First-principles data

Formula, Symmetry, System, measured, Method, Remark, Result
MgZnGeSe₃S, P1, -, -, evGW0@PBEsol, -, computed Eg 2.92 eV
NaAg₂AlCl₆, R3, -, -, G0W0+BSE, -, binding energy E_bind of the lowest momentum-direct exciton 0.867 eV; refractive index at 589 nm including excitonic effects 1.874
LaBiAl₂O₆, R3, biaxially strained by +1% in the (0001) plane, -, CAM-B3LYP+SOC, -, computed minimum direct band gap 6.929 eV
KAlO3, P4mm, -, -, DFT-r2SCAN, -, density 2.736 g/cm3; average nearest-neighbor distance ⟨dNN⟩ 1.978 Å; unit-cell parameter a 3.429 Å; c-axis lattice parameter 5.890 Å; Al-site bond length averaged over the 5 nearest neighbours 1.815 Å
MgNb₂O₆, Amm2, -, "MgNb2O6 (Pbcn): optical gap = 4.2 eV (single crystal, 15 K, optical absorption edge)", r2SCAN+D3(BJ), -, computed minimum direct band gap 3.961 eV
InAl₄P₃As₂, R3m, -, -, PET-OMAD-S+D3(BJ) (machine-learned potential), without LO-TO splitting, highest-frequency Γ mode without LO–TO splitting 466 cm-1
TaRu₅, Cmmm, -, -, DFT-PBEsol, -, formation energy -0.08 eV/atom
HfPt₂Ga, P6₃/mmc, biaxially strained by +0.75% in the (11-20) plane, -, DFT-PBEsol, -, computed Eg 0.00 eV
zinc-blende BeS, -, -, -, DFT-r2SCAN, -, "κl,avg (300 K) 153.7 W/(m K); direction-averaged lattice contribution to the thermal conductivity at room temperature with every element isotopically pure 166.6 W/(m K)"
BaPO₃, Fm-3m, -, -, DFT-r2SCAN, -, orientationally averaged effective hole mass (harmonic average) 0.801 m_e
VMoNbS₆, Cm, -, -, r2SCAN+D3(BJ), -, volume 17.9 Å^3/atom
Au₂CdSiTe₄, I-42m, -, -, PBE0, -, computed minimum direct band gap 0.982 eV
Cd₄SSeTe₂, R3m, -, -, PET-OMat-S (machine-learned potential), -, volume 32.0 Å^3/atom
1T-TiTe₂, -, +4.5% [1-100]/[11-20] shear strain, -, HSE06+D3(BJ), -, lowest zone-center optical phonon frequency (negative if imaginary) 111.6 cm-1
Sn₃STe₅, P3m1, -, -, vdW-DF, -, formation energy -0.13 eV/atom
LiBC, P-6m2, -, "LiBC (P63/mmc): highest zone-centre phonon = 1172 cm⁻¹ (powder, 295 K, micro-Raman)", DFT-PBEsol, without LO-TO splitting, highest-frequency Γ mode without LO–TO splitting 1181 cm-1
MgPdCuGe, F-43m, -, -, DFT-r2SCAN, -, volume 14.6 Å^3/atom
V₂WTa₂, R-3m, -, -, DFT (LDA), doubtful: it includes the strain energy of another functional's geometry, formation energy 0.03 eV/atom
MgIn₂HfO₆, R3, under uniaxial strain of -4.5% in the [11-20] direction, -, DFT-HSE06, without LO-TO splitting, highest-frequency Γ mode without LO–TO splitting 690 cm-1
RbLiHgTe₂, I-4m2, -, -, revM11, -, computed minimum direct band gap 5.153 eV
CaGaN, P4/mmm, -, -, RPA@r2SCAN, -, formation energy -0.45 eV/atom
MgC₂, P4₂/mnm, biaxially strained by -0.8% in the (110) plane, -, sX-LDA, -, computed Eg 3.35 eV
Lu2Se3, R-3c, -, -, r2SCAN-L, -, volume 27.1 Å^3/atom
HfNbCu₂Si₄, P4mm, using the TiNbCu₂Si₄ cell parameters, -, DFT-r2SCAN, -, electron-phonon resistivity at 300 K 18.6 μΩ cm
PbHgSSe, P3m1, -, -, DFT-PBEsol, -, lowest zone-center optical phonon frequency (negative if imaginary) 34.80 cm-1
CsNaMoCl₆, P312, biaxially strained by -1.2% in the (0001) plane, -, DFT-r2SCAN, without LO-TO splitting, highest-frequency Γ mode without LO–TO splitting 326 cm-1
AlB2-type ScB₂, P6/mmm, -, "bulk modulus = 196 GPa (powder, high-pressure X-ray diffraction)", DFT-PBEsol, -, K0 201 GPa
BeCdSe₂, P-4m2, biaxially strained by -0.5% in the (001) plane, -, PBEsol+D3(BJ), -, computed minimum direct band gap 1.378 eV
Ba₂ScO₃Cl, P4/nmm, -, -, MACE-MPA-0 (machine-learned potential), -, volume 19.6 Å^3/atom
Ti₂RhAl₃, P3m1, -, -, DFT-r2SCAN, -, average DOS within approximately ±0.2 eV of the Fermi level 0.537 states/eV per atom; Drude plasma energy ħω_p averaged over directions 3.091 eV; intraband plasma frequency ωp (E ∥ ab) 3.704 eV; Drude plasma energy ħω_p along the c axis 1.108 eV; direction-averaged ρλ 21.52 10⁻¹⁶ Ω m²; basal-plane ρλ 15.15 10⁻¹⁶ Ω m²
CdHgSeTe, Pmm2, -, -, DFT-PBEsol, -, "lowest zone-center optical phonon frequency (negative if imaginary) 23.25 cm-1; κl,avg (300 K) 1.330 W/(m K); direction-averaged lattice contribution to the thermal conductivity at room temperature with every element isotopically pure 1.335 W/(m K)"
Zr₃Se₅Te, P3m1, -, -, r2SCAN+rVV10, -, computed Eg 0.00 eV